Within DFT (r2SCAN), a CsBO2(01-12) slab (R-3c) is found to have an IP of 4.03 eV.
W2Pt2C (P-3m1) was studied in DFT (r2SCAN), where its V/N equals 13.9 Å³ per atom.
Be on Al's site in ZnAlPS (Pca21) was studied in r²SCAN, against HSE06's band edges, where its donor CTL below the CB minimum equals 3.08 eV, its acceptor energy level E_A measured from the top of the valence band equals 0.34 eV and its energy separation between the deepest defect level and the nearest band edge equals 0.34 eV.
Within DFT (r2SCAN), CaPbCdHfO6 (R3) is found to have an incompressibility of 135 GPa.
Within r²SCAN, against HSE06's band edges, Be on Al's site in GaAlN2 (Pmc21) is found to have an energy separation between the deepest defect level and the nearest band edge of 0.94 eV and an acceptor energy level E_A measured from the top of the valence band of 0.94 eV.
Within r²SCAN+rVV10, Cs7AsTe2 (P63/mmc) is found to have an incompressibility of 12 GPa.
Ba3BiBO3 (P63/mmc) was studied in hybrid DFT (HSE06), where its magnetic moment per atom equals 0.00 μ_B/atom.
Boron on the silicon site in NaGaSi2N4 (I-4) was studied in r²SCAN, against HSE06's band edges, where its donor CTL below the CB minimum equals 2.63 eV, its acceptor energy level E_A measured from the top of the valence band equals 1.66 eV and its energy separation between the deepest defect level and the nearest band edge equals 1.66 eV.
Within DFT (r2SCAN), Ni5Sb4O15 (P-3) is found to have a V/N of 10.7 Å³ per atom.
Within DFT (r2SCAN), CsTa26Nb4S4 (I4/mmm) is found to have a magnetic moment per atom of 0.00 μ_B/atom.
KNbO2 (P63/mmc) (gap: HSE06, wavelength: 589, thickness: 500) was studied in r²SCAN with independent particles and HSE06's gap, at long wavelengths, where its n(0) (IPA) equals 2.71 and its independent-particle birefringence Δn in the long-wavelength limit equals 0.848.
Within r²SCAN+rVV10, Se2S7 (P3121) is found to have a volumetric mass density of 2.55 g/cm³, a formation energy ΔE_cp relative to the most competing phases of 39 meV per atom and an E_coh per atom of 2.95 eV per atom.
LaTiSbO6 (P312) was studied in G0W0 with the Bethe-Salpeter equation (from r²SCAN), where its lowest direct excitonic transition energy from G₀W₀ and the Bethe–Salpeter equation equals 4.55 eV and its computed exciton binding energy included in the optical gap equals 0.84 eV.
Within DFT (r2SCAN), NiPt7 (P-43m) (remark: the magnetic order is undecided) is found to have a magnetic moment per atom of 0.28 μ_B/atom.
Within DFT (r2SCAN), Li22Be10O21 (C2) is found to have a shear modulus of elasticity of 76 GPa and a modulus of elasticity of 183 GPa.
BN (P63mc) was studied in r²SCAN+D4, where its V/N equals 5.8 Å³ per atom. In the lab, BN (F-43m) shows a volume of 5.91 Å³/atom (diffraction).